Formula & Space group & Theory & V/N [Å^3/atom] & observed \\
\hline
La2Ag3Si & Pmm2 & AM05 & 23.0 & - \\
ZnNb$_4$SiC$_2$ & P$\bar{6}$m2 & SevenNet-0 (machine-learned potential) & 14.6 & - \\
In5P3Sb2 & I-4m2 & DFT (PBEsol) & 28.8 & - \\
calcium carbonate (CaCO$_3$) & Ama2 & DFT (r2SCAN) & 12.3 & volume 12.51 Å³/atom (293 K, diffraction) \\